optB86b-vdW gives a (110)-oriented film of YAuPb (thickness of about 10 Å, with substitution of the outermost Au by Cd) an E_vac − EF of 4.32 eV.
WC gives Bi incorporated on the S sublattice (Bi_S) in ordered GaTe0.75S0.25 [P3m1] (substituted fraction x = 1/4) (remark: doubtful: it includes the strain energy of another functional's geometry) a substitution energy of 1.28 eV.
PBEsol predicts that IrCoGeSi [P21] (remark: without LO-TO splitting) has a highest Γ-point phonon frequency of 390 cm⁻¹.
r2SCAN predicts that the NiCuSb2 (11-20) surface [P-3m1] (thickness t = 6.1 Å) has an average nearest-neighbor distance of 2.542 Å, a slab thickness d between the centres of the outermost atoms of 4.160 Å and a minimum nearest-neighbour distance of 2.494 Å.
PET-OMat-S (machine-learned potential) gives ordered Hf0.5Ti0.5Si2 [P2/c] a lowest optical-branch frequency at the BZ center (negative for an imaginary mode) of 119.3 cm⁻¹.
LDA predicts that the B4 magnesium monosulfide (10-10) surface (thickness t = 10.5 Å) has an E_surf of 0.67 J/m^2.
PBEsol gives Th2SbN2 [I4/mmm] ((001) biaxial strain, ε∥ = -2%) a unit cell dimension a of 3.930 Å and a c lattice constant of 13.87 Å. Experimentally, unstrained Th2SbN2 (I4/mmm) has a = 4.049, c = 13.57 Å (X-ray diffraction).
PBEsol gives ordered Mg0.25Cd0.5Zn0.25Te0.5Se0.5 [P1] a bulk modulus B0 of 47 GPa.
PBE gives the rocksalt lithium chloride (110) surface (thickness t = 3.6 Å) an E_surf of 0.21 J/m^2.
HSE06 predicts that a two-dimensional structure of SnCrTe3 has a maximum site-projected spin moment of 3.367 μ_B.
PBE+D3(BJ) predicts that a two-dimensional structure of CdBiO2Cl [P21/m] (2-layer stack) has an average nearest-neighbor distance of 2.243 Å, a height difference Δz between the highest and lowest atoms of 12.14 Å and a mean spacing of neighbouring layers of 6.043 Å.
r2SCAN+D3(BJ) gives a two-dimensional structure of BiSbBr6 [C2] (2-layer stack) a calculated lowest direct bandgap of 2.755 eV.
PBE predicts that the C54 titanium digermanide (001) surface (thickness t = 8.8 Å) has an average nearest-neighbor distance of 2.619 Å, a slab thickness d between the centres of the outermost atoms of 6.793 Å and a minimum nearest-neighbour distance of 2.582 Å.
PBEsol predicts that RbNiCl3 [P63/mmc] has a volume per atom of 23.8 Å3/atom. In experiments on it, the volume is 24.74 Å³/atom (diffraction).
r2SCAN+SOC gives PtPdSi2 [Pmc21] (remark: doubtful: it includes the strain energy of another functional's geometry) a heat of formation of -0.58 eV per atom.
r2SCAN+SOC gives Ga incorporated on the Si sublattice (Ga_Si) (next to 1 Si) in Ba5Si3 [P4/ncc] (substituted fraction x = 1/12) a DOS near EF (about ±0.4 eV) of 0.550 states/eV per atom.